Calculated properties

r²SCAN+U+V (U and V by linear response) predicts that NiFeO(PO4) in C2/c (element: Ni) has a maximum local magnetic moment (r2SCAN+U+V) of 4.03 Bohr magnetons.
GGA-PBE predicts that Li6BN3 in R-3c has a volume of 8.3 Å³/atom.
r²SCAN gives TiOBr in Pmmn, orthorhombic a magnetic moment of 0.00 μ_B/atom.
r²SCAN+U gives MoFeO5 in P-1, triclinic a magnetic moment of 0.14 μ_B/atom.
r²SCAN predicts that AlScLa2O6 in P21/c, monoclinic has a volume of 12.1 Å³/atom.
r²SCAN gives FeGd3O6 in Cmc21, orthorhombic a D_calc of 7.47 g/cm^3, a signed distance to the hull of all other phases (positive above) of 0 meV/atom and an atomisation energy per atom of 6.62 eV atom⁻¹.
r²SCAN predicts that TlNaO in P3m1, trigonal has a D_calc of 7.26 g/cm^3, a signed distance to the hull of all other phases (positive above) of -33 meV/atom and an atomisation energy per atom of 3.08 eV atom⁻¹.
r²SCAN gives Mn2CeSi2 in I4/mmm, tetragonal (remark: the magnetic order is undecided) a max. atomic moment of 3.41 Bohr magnetons and an abs(P(EF)) of 0.0 %.
r²SCAN gives SnV2Sb3 in Cmcm, orthorhombic a rigidity modulus of 41 GPa and a Young's modulus E of 103 GPa.
r²SCAN+rVV10 gives TlNaTeCl6 in P312, trigonal a magnetic moment of 0.00 μ_B/atom.
r²SCAN predicts that OsInO4 in P-421m, tetragonal has a formation energy of -1.40 eV atom⁻¹.
HSE gives β-Cu2HgI4 in I-42m a calculated direct band gap of 1.78 eV. Experimentally, Cu2HgI4 (I-42m) has a band gap of 1.96 eV (film, optical measurement).
r²SCAN predicts that MnW3B4 in Amm2, orthorhombic has a rigidity modulus of 196 GPa and a Young's modulus E of 486 GPa.
r²SCAN predicts that Cu4Pt4Pd3 in R-3m, rhombohedral (remark: the magnetic order is undecided) has a magnetic moment of 0.07 μ_B/atom.
r²SCAN+rVV10 gives Cu2OsBr6 in R-3 a max. atomic moment of 1.00 Bohr magnetons, a μ0M of 0.00 T and an E(lowest non-FM order) − E(FM) of -3 meV per magnetic atom.
r²SCAN gives AuKSb in Pmmn, orthorhombic a formation energy of -0.50 eV atom⁻¹.